DFT results

BeHAsO4·H2O in No. 1; r²SCAN+rVV10; volume 10.2 Å³/atom
BaFe2Te3 in No. 6; r²SCAN+rVV10; volume 30.1 Å³/atom
Na2In2GeS6 in No. 43; r²SCAN+rVV10; volume 25.0 Å³/atom [experiment: Na2In2GeS6 (Cc): volume = 25.07 Å³/atom (293 K, diffraction)]
Ru2AlSi in Fm-3m; GGA-PBE; volume 12.9 Å³/atom
tin monosulfide in No. 40; rev-vdW-DF2; volume 24.3 Å³/atom [experiment: SnS (Pnma): volume = 24.54 Å³/atom (diffraction)]
Sc4NiAs in No. 11; r²SCAN; volume 19.5 Å³/atom
CsMn4Cl9 in I41/a; r²SCAN+U+rVV10; volume 24.7 Å³/atom
LiLu2RuO6 in No. 14; r²SCAN; volume 10.9 Å³/atom
antimony trioxide in No. 11; r²SCAN+rVV10; volume 17.8 Å³/atom [experiment: Sb2O3 (Fd-3m): volume = 17.10 Å³/atom (diffraction)]
Li3La2Bi3 in R-3m; r²SCAN+rVV10; volume 27.3 Å³/atom
CsSH in I4/m; r²SCANh; volume 26.2 Å³/atom
SmCd3 in No. 221; r²SCAN; volume 24.6 Å³/atom